DFT results

Calculations on PbSi₄C₅ (space group I4̄) with HSE06@PBE yield a theoretical band gap of 2.8 eV. Calculations on cubic double perovskite Ba₂YBiO₆ with DFT-PBEsol yield a theoretical band gap of 2.2 eV. Calculations on Pb₄CdSnTe₆ (space group P3̄m1) with DFT (LDA) yield a theoretical band gap of 0.5 eV. With PBE+D3(BJ), we obtain for GeSiO₄ (space group Cmmm) (+2% strain along [001], no Poisson relaxation) a theoretical band gap of 2.6 eV. With hybrid DFT (HSE06), we obtain for GeTi₃O₈ (space group P312) (-3% axial strain in the [0001] direction) a theoretical band gap of 5.2 eV. When Si3N4 (amorphous) is measured, the band gap is 5.0 eV (298 K). With rSCAN, we obtain for β-Si3N4 (space group P63/m) a theoretical band gap of 5.0 eV. Calculations on rhombohedral AlBiO₃ with DFT-PBEsol yield a theoretical band gap of 2.8 eV. When unstrained BC2N (phase not stated) is measured, the band gap is 2.0 eV. With DFT-PBEsol, we obtain for BC₂N (space group P222₁) (-1% axial strain in the [001] direction) a theoretical band gap of 1.9 eV. With DFT-PBE, we obtain for Ba3HfTi2O9 (space group P4mm) a theoretical band gap of 1.8 eV. With DFT-PBE, we obtain for ZrTaSiGe (space group Pmm2) a theoretical band gap of 0.0 eV. Calculations on TiNbGe₂ (space group Pmm2) (lattice parameters set to TiVGe₂ values) with DFT-PBE yield a theoretical band gap of 0.0 eV. Experiment gives GaTe0.5Se0.5 (alloy, monoclinic, C2/m) a band gap of 1.8 eV (nanostructure, photoluminescence). With LDA+SOC, we obtain for Ga2TeSe (space group Cm) (+1.5% shear strain between [100] and [010]) a theoretical band gap of 0.0 eV. Calculations on InAl₂N₃ (space group Immm) (lattice parameters set to GaAl₂N₃ values) with DFT (r2SCAN) yield a theoretical band gap of 3.8 eV. Calculations on Al₂PAs (space group R3m) with HSE06@PBE yield a theoretical band gap of 2.1 eV. Calculations on InGa4P3As2 (space group R3m) (-1% biaxial strain in the (10-10) plane) with DFT-PBE yield a theoretical band gap of 0.9 eV. With DFT-PBE, we obtain for LaYSc₂O₆ (space group R32) (pressure: 8 GPa) a theoretical band gap of 4.0 eV. With B3LYP, we obtain for O3-type sodium thiochromite (space group R3̄m) (biaxially strained by -2% in the (0001) plane) a theoretical band gap of 2.8 eV. In the lab, LaYS3 (P21/m) shows a band gap of 2.0 eV (at an unstated temperature). Calculations on lanthanum yttrium sulfide (space group P3m1) with DFT-PBE yield a theoretical band gap of 2.1 eV. With HSE06@PBE, we obtain for CdZnSiGeO₆ (space group R3) a theoretical band gap of 4.1 eV. In experiments on MgSiN2 (Pna21), the band gap is 5.6 eV (X-ray emission and absorption). Calculations on magnesium silicon nitride (space group R3m) with GW (G₀W₀@PBEsol) yield a theoretical band gap of 2.9 eV. Calculations on Nb₂CrB₂ (space group P4/mbm) with DFT (r2SCAN) yield a theoretical band gap of 0.0 eV. Calculations on SrAl2SnO6 (space group R32) with HSE06@PBE yield a theoretical band gap of 2.1 eV. Calculations on a two-dimensional crystal of Hf₂ZrS₆ with DFT-PBEsol yield a theoretical band gap of 1.1 eV. Calculations on a two-dimensional crystal of W₃MoS₈ with HSE06@PBE yield a theoretical band gap of 2.4 eV.